* RbLiWO4 (I-4): GGA-PBEsol mean atomic volume 18.6 A^3/atom
* Pt2AgGa (P4/mmm): GGA-PBEsol Debye temperature from elastic constants 262.3 K
* SrMgAuSiGe (C2221): BLYP N(E) within ~0.4 eV of E_F 0.244 states/eV per atom
* In3Al3As2Sb4 (P3m1), with the lattice vectors of In3Al3P2Sb4: r²SCAN computed bandgap energy 0.00 eV
* zinc blende BN, +3.6% [111] uniaxial strain: r²SCAN strain energy per atom 21.54 meV per atom, uniaxial stress σ (positive in tension) 31.67 GPa
* Cu2HgSiSeS2Te (Cm): TPSSh computed bandgap energy 0.98 eV
* Ti2NbCuAl4 (Pmmm): GGA-PBEsol bulk modulus K 129 GPa
* Mg2Y3Lu (P4/mmm): MACE-MPA-0 (machine-learned potential) formation energy per atom -0.05 eV/atom
* ordered Ba0.75Sr0.25ZnO2 (Pm): GGA-PBEsol mean atomic volume 14.8 A^3/atom
* ordered Mg0.5Cd0.5S (R3m), at 1.5 GPa: PET-MAD-S 1.6+D3(BJ) (machine-learned potential) mean atomic volume 23.1 A^3/atom
* ordered WSe0.25S0.75Te (Cm): r²SCAN+D3(BJ) mean atomic volume 22.7 A^3/atom
* LaRhGe (P4/nmm): GGA-PBEsol computed bandgap energy 0.00 eV
* Hg2MgZn3S6 (Cm), +6.75% shear, axes [001] and [010]: B3LYP computed E_g (direct) 2.042 eV
* Zr2Ta2Rh (I4/mmm): HSE N(E) within ~0.2 eV of E_F 0.821 states/eV per atom
* ordered GaAs0.25P0.75 (I-42m): HSE computed E_g (direct) 2.197 eV
* In4NAs2P (R3m): HSE mean atomic volume 24.3 A^3/atom
* AgH (P63/mmc): r²SCAN density 8.699 g cm⁻³, ⟨d_NN⟩ 2.183 angstrom, cell length a 3.039 angstrom, length of lattice vector c 5.197 angstrom, average distance from the H site to its 6 nearest neighbors 2.183 angstrom
* SrTaIr2Al (I-4m2): PET-MAD-S 1.6 (machine-learned potential) (remark: without LO-TO splitting) top zone-centre optical mode 308 cm⁻¹
* SrRuO3 (I4/mcm), -2% [001] uniaxial strain: GGA-PBEsol (remark: doubtful) strain energy per atom 3.996 meV per atom, uniaxial stress σ (positive in tension) -4.141 GPa
* ZrAuAl (F-43m), +1% biaxial strain in the (001) plane: r²SCAN density 8.326 g cm⁻³, ⟨d_NN⟩ 2.733 angstrom, distance from gold to the closest atom in its first coordination shell 2.733 angstrom, maximum first-shell bond length around gold 2.733 angstrom, out-of-plane strain normal to (001) -0.956 %
* In2Ga3P3Te2Se (Pmm2): GGA-PBEsol computed bandgap energy 0.21 eV
* ordered Mg0.75Zn0.25S0.75Se0.25 (P3m1): HSE computed E_g (direct) 3.349 eV
* Ga2TeSe (P-6m2), -1.2% uniaxial strain along [11-20]: GW (G0W0@r²SCAN) computed E_g (direct) 1.436 eV [observed: GaTe0.5Se0.5 (alloy, monoclinic, C2/m): band gap 1.8 eV (nanostructure, photoluminescence)]
* Ru2Si (P-62m): HSE (remark: doubtful: it includes the strain energy of another functional's geometry) formation energy per atom -0.46 eV/atom